MgCd5STe5 (P3m1), neutral S-on-Te antisite (site 3 of 5), 36-atom cell by M06-HF → calculated largest gap near EF 6.222 eV, calculated E_LUMO − E_HOMO 6.222 eV
GaAl2P3 (P3m1) by MN12-SX → calculated largest gap near EF 2.278 eV, calculated E_LUMO − E_HOMO 2.278 eV
Sc2ZnO4 (R3m), Al substituting for Sc (4-fold site), 1 in 8 by optPBE-vdW → calculated largest gap near EF 3.243 eV, calculated E_LUMO − E_HOMO 3.243 eV
zinc aluminum telluride (P-42m) by TPSS → calculated largest gap near EF 1.761 eV, calculated E_LUMO − E_HOMO 1.761 eV
CdZnO2 (I-42d), point defect Al_Zn, substitution level 1/8 by HSE06 → calculated largest gap near EF 1.362 eV, calculated E_LUMO − E_HOMO 0.000 eV
W3MoS3Se5 (Pm), Sb substituting for Mo, 1 in 4 by GFN1-xTB (tight binding) (remark: doubtful: it relaxed to a cell whose proportions differ from the given one's by over 8%) → calculated largest gap near EF 0.274 eV, calculated E_LUMO − E_HOMO 0.000 eV
Cs2As3 (Fmmm), neutral point defect F_i, 30-atom supercell by HSE06 → calculated largest gap near EF 0.994 eV, calculated E_LUMO − E_HOMO 0.000 eV
B3P2As (P3m1) by DSH → calculated largest gap near EF 1.788 eV, calculated E_LUMO − E_HOMO 1.788 eV
calcium carbonate-IIIb, neutral point defect v_Ca (8-fold site), 40-atom supercell by HSE06 → calculated largest gap near EF 5.973 eV, calculated E_LUMO − E_HOMO 0.064 eV, total magnetic moment per cell 2 μB, largest local spin magnetic moment μ_spin 0.310 μB
Ra2FeTaO6 (Fm-3m), N substituting for O, 1 in 24 by CAM-B3LYP (remark: not the ground state) → calculated largest gap near EF 5.050 eV, calculated E_LUMO − E_HOMO 5.050 eV, total magnetic moment per cell 19 μB, largest local spin magnetic moment μ_spin 4.229 μB
YSc3Al2N6 (Cm) by r²SCAN+rVV10 → calculated largest gap near EF 0.847 eV, calculated E_LUMO − E_HOMO 0.847 eV
NaAgO (Cmme) by HSE06 → calculated largest gap near EF 2.072 eV, calculated E_LUMO − E_HOMO 2.072 eV
Ba4Hf3TiO12 (Amm2) by HSE06 → calculated largest gap near EF 4.475 eV, calculated E_LUMO − E_HOMO 4.475 eV
Cd4Zn4SSe7 (Pm) by DD-r²SCANH → calculated largest gap near EF 2.247 eV, calculated E_LUMO − E_HOMO 2.247 eV
YGe2TaO8 (I-4m2), point defect La_Y, substitution level 1/4 by r2SCAN → calculated largest gap near EF 3.919 eV, calculated E_LUMO − E_HOMO 3.919 eV
Al2CS (I-42d) by PBEsol → calculated largest gap near EF 1.551 eV, calculated E_LUMO − E_HOMO 1.551 eV
Mg2Zn4S5Se (Cm), neutral Mg vacancy (site 1 of 2), 36-atom cell by HISS → calculated largest gap near EF 3.273 eV, largest local spin magnetic moment μ_spin 0.378 μB
wolframite-type magnesium molybdate, point defect Zr_Mo, doped with 12.5% zirconium by r2SCAN → calculated largest gap near EF 2.139 eV, calculated E_LUMO − E_HOMO 0.108 eV [experiment: MgMoO4 (C2/m): optical gap = 4.97 eV (the energy at which the edge's Urbach tails converge, from 100 to 500 K, by optical absorption, on a single crystal)]
ilmenite-type zinc metastannate (R-3), point defect Te_Sn, substitution level 1/8 by HSE06 → calculated largest gap near EF 1.993 eV, calculated E_LUMO − E_HOMO 1.993 eV [experiment: undoped ZnSnO3 (R-3): optical gap = 3.7 eV (at an unstated temperature, by optical absorption)]
tin disulfide (R-3m) by r2SCAN → calculated largest gap near EF 1.706 eV, calculated E_LUMO − E_HOMO 1.706 eV [experiment: SnS2 (P-3m1): band gap = 2.28 eV (single crystal, 300 K, indirect, XPS and IPES)]
nickel dicyanamide (P4_2/mnm), point defect Sb_Ni, substitution level 1/4 by r2SCAN → calculated largest gap near EF 1.647 eV, calculated E_LUMO − E_HOMO 0.000 eV
Bi3TaO7 (C2221), neutral Ta vacancy, 44-atom cell by HSE06 → calculated largest gap near EF 1.513 eV, calculated E_LUMO − E_HOMO 0.000 eV, total magnetic moment per cell 1 μB, largest local spin magnetic moment μ_spin 0.181 μB
Mo2SSeTe2, neutral point defect v_Te (site 2 of 2) in a sheet, 36-atom supercell by HSE06 → calculated largest gap near EF 1.431 eV, calculated E_LUMO − E_HOMO 1.431 eV
Zr2TiSiO8 (Cmm2) by RS-DDH → calculated largest gap near EF 4.228 eV, calculated E_LUMO − E_HOMO 4.228 eV
tetragonal barium tungstate by HISS → calculated largest gap near EF 7.282 eV, calculated E_LUMO − E_HOMO 7.282 eV
In4Al3Sb7 (Cm) by mBJ → calculated largest gap near EF 0.958 eV, calculated E_LUMO − E_HOMO 0.958 eV
FrMnSb (P4/nmm) by PBEsol → calculated largest gap near EF 0.543 eV, calculated E_LUMO − E_HOMO 0.543 eV
Ac2MnNiO6 (C2/m) by r²SCAN+rVV10 → calculated largest gap near EF 1.397 eV, calculated E_LUMO − E_HOMO 1.397 eV
GaAl3PSb3 (Amm2) by HSE06 → calculated largest gap near EF 0.915 eV, calculated E_LUMO − E_HOMO 0.915 eV
In5Al3As2Sb6 (Pm), point defect Se_As (next to 3 Al and 1 In), substitution level 1/4 by HSE06 → calculated largest gap near EF 0.393 eV, calculated E_LUMO − E_HOMO 0.000 eV
Ga2SeS, point defect N_S in a sheet, substitution level 1/8 by PBEsol → calculated largest gap near EF 1.444 eV, calculated E_LUMO − E_HOMO 0.138 eV
Bi2OS2 (Cmc21), Sb substituting for Bi (3-fold site), 1 in 12 by PBEsol → calculated largest gap near EF 1.317 eV, calculated E_LUMO − E_HOMO 1.317 eV [experiment: Bi2OS2 (P4/nmm): optical gap = 0.99 eV (from a Tauc plot that assumes a direct transition, at an unstated temperature, by diffuse reflectance, on a powder)]